zirconium nitride (ZrN) (Immm); GGA-PBE; volume: 12 Å³ per atom [experiment: ZrN (Fm-3m): volume 11.99 Å³/atom (diffraction)]
MgGeN2 (P3m1), (11-20) surface, 6.5 Å film; GGA-PBE; ionization potential: 5.1 eV
In<sub>2</sub>Sc<sub>2</sub>YN<sub>5</sub> (010) surface (Imm2), d<sub>slab</sub> = 9.2 Å; r²SCAN; calculated band gap: 1.4 eV
hafnium nitride (HfN) (P6<sub>3</sub>/mmc), (10-10)-oriented surface, d<sub>slab</sub> = 5.4 Å; GGA-PBEsol; work function: 3.9 eV [experiment: HfN (Fm-3m): work function 3.7 eV]
Bi2InSbS2Te4, sheet; GGA-PBEsol (remark: doubtful); electron affinity: 4.5 eV
Zn<sub>2</sub>MgO<sub>3</sub> (P3m1), neutral point defect V<sub>O</sub> (site 5 of 6), relative to the pure elements, supercell of 36 atoms; GGA-PBE (remark: doubtful: it includes the strain energy of another functional's geometry); formation energy: 3.3 eV
Sc4In3N7 (C2/m), Sn substituting for In (site 1 of 2), 1 in 6; r²SCAN; lattice constant a: 10.21 Å; lattice constant b: 4.565 Å; lattice constant c: 7.212 Å; mean distance from the doped site to its 6 nearest neighbours: 2.232 Å; change in volume per atom: -0.331 %
alpha-alumina (R-3c); HSE03; calculated band gap: 7.7 eV [experiment: band gap 8.7 eV (α, single crystal)]
Sb<sub>4</sub>STe<sub>5</sub> (P1), neutral point defect V<sub>Sb</sub> (site 2 of 4), relative to the pure elements, supercell of 30 atoms; revPBE+D3(BJ) (remark: doubtful: it includes the strain energy of another functional's geometry); formation energy: 1.9 eV
Ge<sub>5</sub>Si<sub>3</sub> (Pmm2), point defect Ga<sub>Ge</sub> (next to 4 Ge), 1-in-20 replacement; r²SCAN; lattice constant a: 3.939 Å; lattice constant b: 7.880 Å; lattice constant c: 5.579 Å; mean distance from the doped site to its 4 nearest neighbours: 2.427 Å; change in volume per atom: -0.022 %
L12 FePt<sub>3</sub> (111) surface, d<sub>slab</sub> = 8.9 Å; vdW-DF-cx (remark: not the ground state; doubtful); net magnetic moment: 1.0 μB per atom
In<sub>2</sub>PAs (11-20) surface (R3m), d<sub>slab</sub> = 10.6 Å; r²SCAN (remark: doubtful: it includes the strain energy of another functional's geometry); surface energy: 0.6 J/m²
Y2Sc2InN5 (C2/m); GGA-PBEsol; volume: 13 Å³ per atom
TaBi<sub>2</sub>SbO<sub>8</sub> (Cm); SevenNet-0+D3(BJ) (machine-learned potential); formation energy: -1.9 eV per atom
TiZrSi<sub>4</sub> (010) surface (Pmmn), d<sub>slab</sub> = 5.4 Å; DFT-LDA; surface energy: 2.0 J/m²
MoSeTe (P6<sub>3</sub>mc); rVV10; volume: 24 Å³ per atom
naquite (iron monosilicide), (001)-oriented surface, d<sub>slab</sub> = 11.1 Å; r²SCAN (remark: doubtful); surface energy: 2.7 J/m²
In2O3 (C2/m), (100) surface, 6.4 Å film; DFT-LDA; electron affinity: 5.9 eV [experiment: In2O3 (Ia-3): electron affinity 4.5 eV]
HfZrCN (R3m), (11-20) surface, 6.5 Å film; GGA-PBEsol; density of states within about 0.2 eV of the Fermi level: 0.483 states/eV per atom
TiZnO<sub>2</sub>Cl<sub>2</sub> (Pmm2), two-dimensional (2D) nanosheet, 3-layer slab; PBE+D3(BJ); cleavage energy: 0.3 J/m²
Ca<sub>3</sub>SrO<sub>4</sub> (C2/m); GGA-PBEsol (remark: doubtful); mean electron effective mass: 0.54 electron masses
W<sub>3</sub>SeS<sub>5</sub>, two-dimensional (2D) nanosheet; GFN1-xTB (tight binding) (remark: doubtful: the cell and its end members may not have kept one structure); energy of mixing from WSe2 and WS2 as such sheets: -2.39 meV/atom
Mg<sub>2</sub>Sr<sub>2</sub>Li<sub>2</sub>O<sub>5</sub> (P-3m1), neutral point defect V<sub>Sr</sub>, 33 atoms per supercell; WC; net spin moment of the cell: 1.998 μB; largest spin moment on one atom: 0.229 μB
rutile germanium dioxide, point defect Fe<sub>Ge</sub>, 12.5% Fe-doped; GGA-PBE; net spin moment of the cell: 1.999 μB; largest spin moment on one atom: 1.595 μB